When Al1 In1 N3 Sc1 (space group P3m1) is calculated with MS2, the calculated energy band gap is 2.1 eV.
When Ag1 Cu3 O2 (space group Cmce) (+2% biaxial strain in the (001) plane) is calculated with r2SCAN+D3(BJ), the conduction-band effective mass is 1.47 m_0.
When ordered Ca0.5Sr0.5SnO3 (space group P4/mmm) is calculated with DFT (PBE), the bulk elastic modulus is 145 GPa.
We ran Stillinger-Weber (force field) on ordered Hg0.5Zn0.5Te (space group R3m) (+1% biaxial strain in the (0001) plane) (remark: without LO-TO splitting) and found that its highest optical phonon frequency at Γ is 264 1/cm.
When Al13 Cd1 Co2 (space group Amm2) (+1% biaxial strain in the (001) plane) is calculated with WC, the calculated energy band gap is 0.0 eV.
We ran DFT (PBE) on Co1 Fe1 Pt2 (space group P4/mmm) and found that its electronic density of states at the Fermi level N(E_F) is 0.755 states/eV per atom, its average Fermi velocity is 3.698 10⁵ m/s, its spin polarization P close to the Fermi level is -47.49 % and its maximum local spin moment is 3.095 μB.
When Mo2SSe2Te (space group P3m1) (-1.6% biaxial strain in the (0001) plane) is calculated with PBE0@PBE, the calculated energy band gap is 1.6 eV.
When rhombohedral Sb2Se3 is calculated with PET-OMAD-S+D3(BJ) (machine-learned potential), the mean atomic volume is 25 A^3/atom. Measurements on Sb2Se3 (Pnma) find a volume of 27.09 Å³/atom (diffraction).
We ran PET-OMat-S (machine-learned potential) on RbMg4ScAs4 (space group P2/m) (+3% biaxial strain in the (001) plane, other dimensions held) and found that its ΔE vs. the undeformed cell is 14.29 meV atom⁻¹ and its average in-plane normal stress (+ tensile, − compressive) is 2.940 GPa.
When ordered Sc0.5Ga0.5N (space group P3m1) is calculated with r2SCAN meta-GGA, the calculated smallest valence-to-conduction band gap at the same k-point is 2.686 eV.
When ordered CdSe0.25Te0.75 (space group Cm) (+2.4% biaxial strain in the (100) plane, other dimensions held) is calculated with mBJ, the conduction-band effective mass is 0.15 m_0.
When a two-dimensional structure of Se2 W1 (-1% biaxial strain in its plane) is calculated with r2SCAN meta-GGA, the CBM depth below vacuum is 3.5 eV.
When a two-dimensional structure of Hf1 S2 Se2 Sn1 is calculated with DFT (PBEsol), the nearest-neighbor distance averaged over all atoms is 2.564 Å, the vertical distance between the top and bottom atoms is 3.078 Å, the lattice parameter a is 3.660 Å, the unit-cell edge length b is 6.503 Å and the mean bond length between the Hf site and its 6 nearest neighbours is 2.609 Å.
When ordered Sc0.75In0.25N (space group Pm-3m) (at 10 GPa) is calculated with DFT-LDA, the lattice parameter a is 4.417 Å, the ρ is 5.891 g/cm3, the nearest-neighbor distance averaged over all atoms is 2.208 Å, the shortest N–neighbor distance in the first coordination shell is 2.208 Å, the longest N–X distance (X = first-shell neighbor) is 2.208 Å and the volumetric change is -4.099 %.
We ran DFT (PBE) on a two-dimensional structure of Bi2 Se2 Te1 (+1% biaxial strain in its plane) and found that its CBM depth below vacuum is 5.0 eV.
When ordered InP0.25As0.25Sb0.5 (space group R3m) is calculated with PET-MAD-S 1.6 (machine-learned potential), the mean atomic volume is 31 A^3/atom.